Simulation summary

According to r2SCAN, Pt8GeSi7 [Pm] (-2.25% biaxial strain in the (010) plane) has a maximum first-shell Pt–neighbour separation r_max of 2.968 Å and an out-of-plane strain normal to (010) of 2.740 %. At the optB88-vdW level, orthorhombic Pb1 Si1 Sn2 [Pmm2] shows a density of electronic states g(E) within roughly 0.2 eV on either side of the Fermi level of 0.117 states/eV per atom. According to PBEsol, Se [Pmma] (+1.5% biaxial strain in the (010) plane, other dimensions held) has a density of electronic states g(E) within roughly 0.2 eV on either side of the Fermi level of 0.523 states/eV per atom and a mean in-plane stress σ∥ (positive = tensile) of 1.579 GPa. At the PBE level, trigonal ordered In0.5Al0.5N [P3m1] shows a formation enthalpy of -0.50 eV per atom. According to r2SCAN, hexagonal HgS (mercury sulfide) [P63mc] (+2.25% isotropic strain within the (0001) plane) has a strain-induced change in total energy of 6.851 meV atom⁻¹ and a mean in-plane stress σ∥ (positive = tensile) of 1.986 GPa. At the rev-vdW-DF2 level, monoclinic S1 Se1 Sn4 Te6 [Pm] shows a density of electronic states g(E) within roughly 0.4 eV on either side of the Fermi level of 0.557 states/eV per atom. At the Stillinger-Weber (force field) level, monoclinic Cd6 S3 Se2 Te1 [Cm] (uniaxial strain ε = -1% along [001]) shows a mean atomic volume of 27.0 Å3/atom. According to PBEsol, monoclinic Mo1 N2 Ti1 [Cc] (ε_biax = +1.5% in the (100) plane, all other strains zero) has a density of electronic states g(E) within roughly 0.4 eV on either side of the Fermi level of 0.390 states/eV per atom, a strain-induced change in total energy of 10.76 meV atom⁻¹ and a mean in-plane stress σ∥ (positive = tensile) of 11.96 GPa. At the PBEsol level, monoclinic Ag1 Al3 Cu2 [P2/m] (sheared by +1.5% between the [100] and [010] axes) shows a density of electronic states g(E) within roughly 0.2 eV on either side of the Fermi level of 0.314 states/eV per atom and a strain-induced change in total energy of 0.323 meV atom⁻¹. At the MACE-MPA-0 (machine-learned potential) level, cubic Mg1 O8 V4 [F-43m] shows a minimum optical phonon frequency ω_min at the Γ point (imaginary modes negative) of -355.9 cm⁻¹. At the PET-OMAD-S (machine-learned potential) level, trigonal LaYO3 (lanthanum yttrium oxide) [P-3m1] (sheared by +2.25% between the [11-20] and [1-100] axes) shows a strain-induced change in total energy of 1.030 meV atom⁻¹ and a τ_shear of 1.001 GPa. At the SCAN level, trigonal ZnSiN2 (zinc silicon nitride) [P3m1] shows an electron band mass of 0.23 mₑ. At the revPBE+D3 level, tetragonal Br1 Cs1 I2 Pb1 [P4/mmm] shows a mean atomic volume of 47.8 Å3/atom. In experiments on Br1 Cs1 I2 Pb1 (P21/m), the volume is 48.16 Å³/atom (295 K, diffraction). At the SevenNet-0 (machine-learned potential) level, hexagonal In3 Li1 Mn6 Sb3 [P-6m2] (remark: without LO-TO splitting) shows a highest Γ-point phonon frequency of 281 cm⁻¹. At the HSE06@PBE level, a two-dimensional (2D) nanosheet of Bi1 S1 Sb1 Te2 (biaxial strain ε∥ = +4.5%) shows a calculated band gap of 0.82 eV. At the r2SCAN level, trigonal ordered ZnS0.5Se0.5 [P3m1] (uniaxial strain ε = -1.5% along [11-20]) shows a directionally averaged hole effective mass (harmonic mean) of 0.429 mₑ, a strain-induced change in total energy of 1.412 meV atom⁻¹ and a uniaxial stress σ (positive in tension) of -1.366 GPa. According to PBEsol, trigonal ordered Hf0.5Ti0.5N [P-3m1] has a formation enthalpy of -1.56 eV per atom. According to AM05, ZB indium arsenide (+3% isotropic strain within the (110) plane) (remark: without LO-TO splitting) has a highest Γ-point phonon frequency of 202 cm⁻¹. Measurements on unstrained InAs (F-43m) find a highest zone-centre phonon of 216.3 cm⁻¹ (Raman line scan). According to PET-MAD-S 1.6+D3(BJ) (machine-learned potential), cubic AlSb (aluminum antimonide) [F-43m] (+3% isotropic strain within the (111) plane) has a strain-induced change in total energy of 18.41 meV atom⁻¹ and a mean in-plane stress σ∥ (positive = tensile) of 3.236 GPa. At the PBEsol+U level, orthorhombic F8 Fe1 Mg3 [Cmmm] (sheared by +1.8% between the [010] and [100] axes) shows a net magnetic moment μ of 0.33 Bohr magnetons per atom. At the RPBE level, Nb3In [Pm-3n] shows a density of electronic states g(E) within roughly 0.2 eV on either side of the Fermi level of 1.561 states/eV per atom. According to PBEsol, monoclinic Al2 Ga1 N4 Sc1 [Pm] (+2.25% [010] uniaxial strain, lateral dimensions fixed) has a minimum optical phonon frequency ω_min at the Γ point (imaginary modes negative) of 152.4 cm⁻¹, a mean electronic dielectric constant ε∞ of 5.610 and a static refractive index n(0) averaged over directions of 2.369. At the HSE06 level, orthorhombic As2 Ba1 Ca2 [Cmc21] shows a calculated band gap of 1.28 eV. At the r2SCAN level, hexagonal NiS (nickel(II) sulfide) [P63/mmc] (in the unit cell of NiSe) shows an average electron speed at the Fermi level of 2.139 10⁵ m/s, an electron spin polarization in an energy window around EF of -4.48 % and a largest local magnetic moment (spin contribution) of 1.323 μ_B. Measurements on unstrained NiS (B8, P63/mmc) find an ordered moment of 1.5 μB (for Ni, 0 K).